Computed values

## orthorhombic NaNbO$_{3}$ [Amm2, orthorhombic]
PBEsol results
bulk modulus K: 155 GPa
experimental value: NaNbO3 (Pbcm): bulk modulus 157.5 GPa (298 K)

## cubic Ga$_{4}$SbN$_{3}$ [P$\bar{4}$3m, cubic]
vdW-DF-cx results
bulk modulus K: 107 GPa

## Al4PAs3 [I-42m]
MACE-MPA-0 (machine-learned potential) results
bulk modulus K: 89 GPa

## Sn2GeSi3N8 [Pm]
PET-OMat-S (machine-learned potential) results
bulk modulus K: 128 GPa

## orthorhombic Cs$_{4}$AlVP$_{4}$ [I222, orthorhombic]
SevenNet-0 (machine-learned potential) results
bulk modulus K: 20 GPa

## wurtzite GaN [P63mc]
GFN1-xTB (tight binding) results
bulk modulus K: 98 GPa
experimental value: bulk modulus 204 GPa (wurtzite)

## zinc-blende GaP [F$\bar{4}$3m, cubic]
optB88-vdW results
bulk modulus K: 76 GPa
experimental value: bulk modulus 88.7 GPa

## rock-salt SnP
r2SCAN results
bulk modulus K: 81 GPa